DFT results

| Formula | Symmetry | Theory | Remark | Result | experiment |
|---|---|---|---|---|---|
| Fe9Co3Ni4 | Pm-3m | r2SCAN meta-GGA | - | highest magnetic moment on any atom 3.09 μB; net magnetization 2.25 T; abs((N_↑ − N_↓)/(N_↑ + N_↓)) at EF 76 %; E(lowest non-FM order) − E(FM) 122 meV per magnetic atom | - |
| Ba₃Mn₂O₈ | R-3m | r2SCAN meta-GGA | - | highest magnetic moment on any atom 1.44 μB; net magnetization 0.00 T; E(lowest non-FM order) − E(FM) -3 meV per magnetic atom | - |
| Pb2FeWO6 | P21/c | r2SCAN+rVV10 | - | highest magnetic moment on any atom 3.60 μB; net magnetization 0.37 T; abs((N_↑ − N_↓)/(N_↑ + N_↓)) at EF 100 %; E(lowest non-FM order) − E(FM) 18 meV per magnetic atom | - |
| BeMnO₃ | C2/m | r2SCAN+U | - | highest magnetic moment on any atom 2.52 μB; net magnetization 0.00 T; E(lowest non-FM order) − E(FM) -5 meV per magnetic atom | - |
| Al₂BeMnO₆ | P2₁ | r2SCAN+U | - | highest magnetic moment on any atom 2.51 μB; net magnetization 0.00 T; E(lowest non-FM order) − E(FM) -7 meV per magnetic atom | - |
| As₂BaTc₂ | I4/mmm | r2SCAN meta-GGA | the magnetic order is undecided | highest magnetic moment on any atom 0.78 μB; net magnetization 0.18 T; abs((N_↑ − N_↓)/(N_↑ + N_↓)) at EF 6 %; E(lowest non-FM order) − E(FM) 1 meV per magnetic atom | - |
| MnO₂ | C2/m | r2SCAN+U | - | highest magnetic moment on any atom 2.71 μB; net magnetization 0.37 T; E(lowest non-FM order) − E(FM) -12 meV per magnetic atom | MnO2 (P42/mnm): ordered moment 2.34 μB (for Mn) |
| MoMn2Co3As3 | Imm2 | r2SCAN meta-GGA | - | highest magnetic moment on any atom 3.72 μB; net magnetization 0.72 T; abs((N_↑ − N_↓)/(N_↑ + N_↓)) at EF 100 %; E(lowest non-FM order) − E(FM) 42 meV per magnetic atom | - |
| AsMnPb | P4/nmm | DFT (PBE) | - | highest magnetic moment on any atom 3.22 μB; net magnetization 0.00 T; abs((N_↑ − N_↓)/(N_↑ + N_↓)) at EF 0.0 %; E(lowest non-FM order) − E(FM) -93 meV per magnetic atom | - |
| B₂Ru₃U | P6/mmm | DFT (PBE) | - | highest magnetic moment on any atom 1.44 μB; net magnetization 0.20 T; abs((N_↑ − N_↓)/(N_↑ + N_↓)) at EF 23 %; E(lowest non-FM order) − E(FM) 17 meV per magnetic atom | - |
| Mn3V3O8 | C2/m | r2SCAN meta-GGA | - | highest magnetic moment on any atom 3.89 μB; net magnetization 0.31 T; E(lowest non-FM order) − E(FM) -56 meV per magnetic atom | - |
| Cl₃KNi | P6₃cm | r2SCAN+U+rVV10 | - | highest magnetic moment on any atom 1.67 μB; net magnetization 0.00 T; E(lowest non-FM order) − E(FM) -6 meV per magnetic atom | - |